Simulation summary

CsLi2Sb (Amm2, #38) by DFT (r2SCAN) => mean electron effective mass 0.28 electron masses
B8 magnesium telluride by PBEsol on HSE06 bands + spin-orbit coupling => electron mobility at 300 K (mean over directions) 188.4 cm²/(V s), electron mobility at 300 K (in the basal plane) 176.2 cm²/(V s), electron mobility at 300 K (along c) 212.9 cm²/(V s), hole mobility at 300 K (mean over directions) 48.18 cm²/(V s), hole mobility at 300 K (in the basal plane) 22.75 cm²/(V s), hole mobility at 300 K (along c) 99.04 cm²/(V s)
Pd4S (P-421c) by r²SCAN+D3(BJ) => density of states within about 0.2 eV of the Fermi level 0.485 states/eV per atom
RbLiBr2 (P4/nmm, #129) by WC => volume 30.4 Å³ per atom [measured: RbLiBr2 (Cmcm): volume = 31.56 Å³/atom (diffraction)]
AlSb (aluminum antimonide) (F-43m, #216), -3.6% biaxial strain in the (001) plane, other dimensions held by DFT (r2SCAN) => energy relative to the unstrained cell 32.88 meV/atom, mean in-plane stress, positive in tension -5.352 GPa
Cd2SnSiSb4 (I-4) by DFT-LDA (remark: doubtful: the result may owe much to the strain of another method's geometry) => computed band gap 0.00 eV
Nb2TaMo3 (Cmm2, #35) by revTPSS => density of states within about 0.2 eV of the Fermi level 0.732 states/eV per atom
MnPt2Ni9 (P-3m1, #164) by DFT (r2SCAN) => density 11.49 g/cm³, mean distance to the nearest neighbour 2.528 Å, lattice constant a 5.094 Å, lattice constant c 6.261 Å, mean distance from Mn to its 12 nearest neighbours 2.545 Å, mean distance from Pt to its 12 nearest neighbours 2.553 Å
Bi3O4Br (P4/mmm, #123) by DFT (r2SCAN) => mean electron effective mass 0.28 electron masses
ZrCoNiSi2 (I-4m2, #119) by PBEsol+SOC => computed band gap 0.00 eV
In3Ga3As2Bi4 (Pmm2, #25) by DFT (r2SCAN) => density 6.704 g/cm³, mean distance to the nearest neighbour 2.712 Å, lattice constant a 4.463 Å, lattice constant b 4.474 Å, lattice constant c 19.10 Å, mean distance from the Bi site to its 4 nearest neighbours 2.806 Å
Al2Hf2O7 (C2/m) by DFT (r2SCAN) => hole mass (harmonic mean over directions) 1.676 m_e
TaPt2 (Immm, #71) by DFT (r2SCAN) => formation energy -0.80 eV per atom
CdGa4Sb4S (R3m, #160) by r²SCANh => computed band gap 0.82 eV
MgHfIrGa (F-43m, #216) by DFT (r2SCAN) => lowest optical phonon at the zone centre (negative if imaginary) 96.21 cm⁻¹
Fe3N2 (I4/mmm, #139), -0.75% uniaxial strain along [100] by DFT (r2SCAN) (remark: not the ground state; doubtful: the cells may be in different spin or electronic states, so their differences needn't come from the stated change) => volume 9.8 Å³ per atom
Cd2SnSiAsSb3 (P1, #1) by PBEsol+D3(BJ) (remark: doubtful: it includes the strain energy of another functional's geometry) => energy of mixing from Cd2Sn2AsSb3 and Cd2Si2AsSb3 in the C2 structure 2.191 meV/atom
HgTa2O6 (Imm2, #44) by AM05 => computed smallest direct gap 1.895 eV
MgCrO4 (Cmcm), on the lattice of MgMoO4 by hybrid DFT (HSE06) => computed smallest direct gap 3.686 eV
ZrSn6 (Fm-3m, #225) by AM05 => longitudinal speed of sound in a polycrystal 3.457 km/s, transverse speed of sound in a polycrystal 1.477 km/s, elastic Debye temperature 167.6 K
Ca2MnO3 (P-3m1, #164) by hybrid DFT (HSE06) => volume 12.8 Å³ per atom
PtPbSeTe (Amm2, #38) by optB88-vdW (remark: doubtful: it includes the strain energy of another functional's geometry) => formation energy -0.20 eV per atom
BaPbTe2 (R3m, #160) by GLLB-SC => mean electron effective mass 0.26 electron masses
CuO (cupric oxide) (P42/mmc, #131), -2.4% uniaxial strain along [100] by DFT (PBEsol) => volume 10.6 Å³ per atom [measured: unstrained CuO (C2/c): volume = 10.11 Å³/atom (diffraction)]